DFT results

compound & space group & theory & V/N [Å³ per atom] & measured \\
\hline
CsCl-type CsAu & Pm-3m & r2SCAN meta-GGA & 39 & volume = 38.71 Å³/atom (diffraction) \\